Simulation summary

HSE predicts that cubic calcium sulphate in F-43m ([111] axis strained uniaxially by -2%) has a computed minimum direct band gap of 6.561 eV.

HSE gives a sheet of SnS2 a computed minimum direct band gap of 2.640 eV.

HSE06@PBE predicts that Mg5CdO6 in Cmmm (at 5 GPa) has a computed minimum direct band gap of 5.389 eV.

DFT-LDA gives Sn2CSe6 in C222 (at 4.5 GPa) (remark: doubtful: the gap is so narrow that the bands may be crossed or inverted) a computed minimum direct band gap of 0.137 eV.

MS2 predicts that cubic BST50 in Fm-3m has a computed minimum direct band gap of 2.169 eV. Experiment gives BaSrTi2O6 (alloy, Pm-3m) a smallest direct gap of 3.96 eV (film, optical transmittance).

HSE06@PBE gives alpha-quartz germanium oxide in P3221 a computed minimum direct band gap of 5.133 eV. Experimentally, it has a band gap of 6.6 eV (hexagonal, quartz type).

GLLB-SC predicts that ZrSSe in P3m1 has a computed minimum direct band gap of 2.073 eV.

HSE06@PBE predicts that tetragonal ordered Mg0.5Zn0.5O in I-42d ((100)-plane biaxial strain: +1%, cell clamped out of plane) has a computed minimum direct band gap of 3.717 eV. Experimentally, Mg0.5Zn0.5O (alloy, P63mc) has a band gap of 4.5 eV (film).

GLLB-SC gives an ultrathin sheet of molybdic oxide (under an in-plane biaxial strain of -2%) a computed minimum direct band gap of 3.931 eV.

HSE predicts that orthorhombic aluminium tantalate in Cmmm has a computed minimum direct band gap of 3.410 eV.

MS2 gives hexagonal tungsten disulphide in P63/mmc ((0001)-plane biaxial strain: +3.6%, cell clamped out of plane) a computed minimum direct band gap of 1.480 eV. Measurements on unstrained WS2 (P63/mmc) find a smallest direct gap of 1.98 eV (300 K, A exciton transition energy, exciton binding not added).

GGA-PBEsol gives antifluorite sodium selenide a computed minimum direct band gap of 2.007 eV.